Calculated properties

layered perovskite distrontium titanate by vdW-DF3-opt2 => theoretical bandgap energy 2.01 eV; vs measured: band gap 3.52 eV (powder, 295 K, diffuse reflectance)
ScHf2Ga3 (Amm2), (113) surface by r2SCAN => surface energy γ 1.57 J m⁻²